Simulation summary

At the DFT-PBEsol level, the (112̄0) InAlAs₂ surface (space group P3m1) (10.4 Å slab) shows an IP of 5.2 eV.

According to DFT-PBE, the (100) surface of CdSn2O3 (space group C2/m) (9.1 Å film) has an IP of 4.5 eV.

At the optB88-vdW level, the (100) LiBiSeTe surface (space group Pmn2₁) (4.5 Å slab) shows an IP of 5.0 eV.

According to DFT-PBE, the (112̄0) SiGe surface (space group P3m1) (hydrogen-terminated film, 7.9 Å thick) has an IP of 4.6 eV.

According to revPBE, a two-dimensional structure of Zr₂S₂TeSe has an IP of 5.2 eV.

At the DFT-PBE level, a sheet of SnPtS4 (space group C2/m) (3 layers) shows an IP of 6.1 eV.

At the DFT-PBEsol level, the (112̄0) InAl₄Sb₅ surface (space group R3m) (4.4 Å slab) shows an IP of 5.1 eV.

At the DFT-PBE level, the (001) Al₄GeO₈ surface (space group C2/m) (15.2 Å slab) shows an IP of 6.6 eV.

Experimentally, the (110) surface of GaP (F-43m) has an ionisation energy of 6.01 eV ((110) face). According to DFT-HSE06, the (110) surface of zinc-blende GaP (space group F-43m) (11.7 Å film) has an IP of 5.8 eV.

According to vdW-DF-cx, the (112̄0) PbCdSSe surface (space group R3m) (8.2 Å slab) has an IP of 4.8 eV.

Experimentally, the (110) surface of GaAs (F-43m) has an ionisation energy of 5.5 eV (zinc blende, single crystal, (110) face, cleaved in UHV). At the PBE+D3(BJ) level, the (110) surface of zinc-blende GaAs (space group F-43m) (22.0 Å film) shows an IP of 4.9 eV.

According to HSE06@PBE, the (112̄0) InAlPAs surface (space group R3m) (8.2 Å slab) has an IP of 5.7 eV.

At the PBE+D4 level, the (112̄0) HgCdSe₂ surface (space group P3m1) (4.4 Å slab) shows an IP of 5.7 eV.

According to DFT-r2SCAN, the (010) AgAlSSe surface (space group Cc) (4.1 Å slab) has an IP of 6.3 eV.

According to PW91, the (100) surface of GeSiO4 (space group Cmmm) (15.3 Å film) has an IP of 8.0 eV.

According to DFT-PBE, the (010) Ag₂GeS₃ surface (space group Cmc2₁) (10.6 Å slab) has an IP of 5.6 eV.

According to PBEsol+D3(BJ), the (112̄0) MgZn₃O₄ surface (space group P3m1) (8.2 Å slab) has an IP of 5.9 eV.

Measurements on PbS (Fm-3m) find an ionisation energy of 5 eV (photoemission threshold). At the r²SCAN+rVV10 level, the (110) facet of galena (lead sulphide) (14.6 Å slab) shows an IP of 4.4 eV.

At the DFT-PBEsol level, the (11-20) surface of SnPbSSe (space group P3m1) (8.1 Å film) (remark: doubtful: the cells may differ in a second way, such as a distortion that only some of them made, so their differences needn't come from the stated change) shows an IP of 4.5 eV.

According to HSE06@PBE, a two-dimensional structure of HfZrS₄ (space group C2/m) (1 monolayer) has an IP of 7.0 eV.

At the AM05 level, the (11-20) surface of GeSiCSn (space group P3m1) (3.7 Å film) shows an IP of 4.7 eV.

According to DFT (LDA), a two-dimensional structure of 1T-hafnium diselenide (1 monolayer) has an IP of 5.7 eV.

According to AM05, the (0001) surface of α-quartz GeO2 (space group P3221) (7.6 Å film) has an IP of 8.1 eV.

According to r²SCAN+rVV10, the (110) surface of rock-salt PbSe (space group Fm-3m) (11.0 Å film) has an IP of 4.6 eV.